Simulation summary

Cu2ZnSnSe4 in I-42m, +1.5% biaxial strain in the (100) plane by PET-MAD-S 1.6 (machine-learned potential) (remark: without LO-TO splitting) -> highest phonon wavenumber at q = 0 (without LO–TO splitting) 213 cm-1; vs experiment: unstrained Cu2ZnSnSe4 (I-4): highest zone-centre phonon = 236 cm⁻¹ (powder, Raman)
InScO3 in #194 by DFT-PBE -> density 5.235 g cm⁻³, ⟨dNN⟩ 2.103 angstrom, a-axis length 3.461 angstrom, cell length c 12.71 angstrom, mean distance d_avg of the 5 nearest atoms from the Sc site 2.051 angstrom
HfTaTi2O8 in Pmmm by DFT-PBEsol -> spin polarization P close to the Fermi level 24.49 %, maximum spin magnetic moment on a single atom 0.343 μ_B
ZrTiSn2Te8 in #10 by PBE+D3(BJ) -> mean distance d_avg of the 3 nearest atoms from the Te site 2.900 angstrom
Fe4SbAs in P4mm, -2.4% biaxial strain in the (110) plane by DFT-PBEsol -> cell volume per atom 13.3 A^3/atom
FeNi3B2 in Fmm2, +1% uniaxial strain along [010] by DFT (LDA) (remark: not the ground state) -> net magnetic moment μ 0.26 μB/atom
B2 TiPt by revPBE -> average DOS within approximately ±0.2 eV of the Fermi level 1.467 states/eV per atom
chalcopyrite AgInSe2 by DFT-PBE -> compression modulus 45 GPa; vs experiment: bulk modulus = 42 GPa (chalcopyrite)
In4N3P in #25 by GFN1-xTB (tight binding) -> cell volume per atom 19.5 A^3/atom
Na6AsPO8 in #195 by DFT (LDA) (remark: doubtful: it includes the strain energy of another functional's geometry) -> heat of formation -2.13 eV/atom
MgCu2S2Se in P3m1 by DFT-PBE -> average DOS within approximately ±0.2 eV of the Fermi level 0.714 states/eV per atom
KCrO2 in C2/m by DFT-PBE -> mean distance d_avg of the 6 nearest atoms from the K site 2.652 angstrom
ordered Ge0.875Si0.125 in #156 by DFT-PBEsol -> cell volume per atom 22.4 A^3/atom
Sr2MnBiO6 in Fm-3m by PET-OMat-S (machine-learned potential) -> cell volume per atom 13.8 A^3/atom
Ti3Mo3C4Si2 in #156, (0001)-plane biaxial strain: +0.8% by DFT-PBEsol -> cell volume per atom 11.8 A^3/atom
CaCdZn2O4 in #38, +3% biaxial strain in (010), no Poisson relaxation by vdW-DF-C09 -> theoretical band-gap energy 0.71 eV
Ba3HfSn2O9 in #123 by mBJ -> harmonic mean of the directional hole effective masses 2.056 m₀
KLaSn2Se6 in #123 by DFT-PBEsol -> density 5.149 g cm⁻³, ⟨dNN⟩ 2.842 angstrom, a-axis length 5.124 angstrom, cell length c 10.92 angstrom, mean distance d_avg of the 6 nearest atoms from the Sn site 2.716 angstrom
rock-salt RbBr in Fm-3m by HSE06@PBE -> theoretical band-gap energy 5.38 eV; vs experiment: band gap = 7.2 eV (NaCl structure)
LiMnAs in P4/nmm by rSCAN -> net magnetic moment μ 0.00 μB/atom
ordered Zr0.25Ti0.75O2 in #3, +0.8% axial strain in the [001] direction by HSE03 -> theoretical minimum direct band gap 4.071 eV
Cs3MnZn2F9 in #194 by PBE+U -> heat of formation -2.87 eV/atom
AgIn4 in #139 by DFT-PBEsol -> heat of formation 0.00 eV/atom
TiSiCSn in #31 by MACE-MPA-0 (machine-learned potential) (remark: doubtful: it relaxed to a cell whose proportions differ from the given one's by over 8%) -> cell volume per atom 15.3 A^3/atom